Si30BC28N [P3] (temperature: 300, carriers: electrons, doping: 19) was studied in DFT (r2SCAN), where its second-best-axis μn at room temperature computed with AMSET equals 1837 cm2/V·s, its relative contribution of polar optical phonons to electron scattering in the pure crystal at room temperature equals 57 %, its polar optical phonon scattering rate of electrons in the pure crystal at room temperature equals 1.5 per ps, its μe (n = 10¹⁹ cm⁻³, 300 K, AMSET) equals 141 cm2/V·s, its n-type electrical conductivity from AMSET at a carrier density of 10¹⁹ cm⁻³ and T = 300 K equals 226 S/cm and its maximum n-type power factor along the best axis at room temperature (AMSET) equals 39.2 μW/(cm K²).

Measurements on Bi2Te3 (R-3m) find a band gap of 0.13 eV (rhombohedral tetradymite, earlier experiments). rhombohedral Bi₂Te₃ [R3̄m, #166] was studied in hybrid DFT (HSE06), where its calculated band gap Eg equals 0.91 eV.

Mg23GeN16 [P1] was studied in r²SCANh, where its calculated band gap Eg equals 1.23 eV.

Within DFT (r2SCAN), Mg2Mo3O8 [P63mc] is found to have a crystallographic density Dx of 5.42 g/cm³, an energy above the convex hull of competing phases of -57 meV/atom and a cohesive energy of 5.74 eV/atom.

ScBa₂TeO₆ [Fm3̄m, #225] was studied in DFT (r2SCAN), where its cell volume per atom equals 14.4 Å3/atom.

TlLa₇ [Fm3̄m, #225] was studied in DFT (r2SCAN), where its total magnetic moment per atom equals 0.00 μB/atom.

Within DFT (PBEsol), WTaB₂ [C2/m, #12] is found to have a cell volume per atom of 10.7 Å3/atom.

Pd₆Sr₂Si [P3̄m1, #164] was studied in DFT (r2SCAN), where its enthalpy of formation equals -0.63 eV/atom.

Within the RPA on formation and cohesion (on r²SCAN's orbitals), NiCoMnSi [F4̄3m, #216] is found to have a cohesive energy E_coh from ACFDT-RPA of 4.15 eV/atom.

Be₅Sb₂Te₄(102) surface [I4₁/amd, #141] was studied in r²SCAN+rVV10 (remark: may be polar), where its surface energy γ equals 0.70 J m⁻².

Within DFT (r2SCAN), ZrHf₂O₆ [P2₁/c, #14] is found to have an enthalpy of formation of -3.78 eV/atom.

Within DFT (r2SCAN), YLi₂SiN₃ [P1̄, #2] is found to have a calculated smallest direct band-gap energy Eg,dir of 2.73 eV.

Within DFT (r2SCAN), In₂BiO₃F₃(1̄12) surface [P1̄, #2] is found to have a surface energy γ of 0.61 J m⁻².

Within DFT (r2SCAN), NiAs-type SnPt(101̄0) surface [P6₃/mmc, #194] is found to have a hydrogen adsorption energy calculated with the r²SCAN functional of -0.23 eV.

Within r²SCAN+rVV10, BaCs₇SiAs₇S₁₆ [P1, #1] is found to have a crystallographic density Dx of 3.71 g/cm³, an energy above the convex hull of competing phases of 58 meV/atom and a cohesive energy of 3.50 eV/atom.

Within r²SCAN+rVV10, orthorhombic MgSiN₂(010) surface is found to have a surface energy γ of 2.35 J m⁻².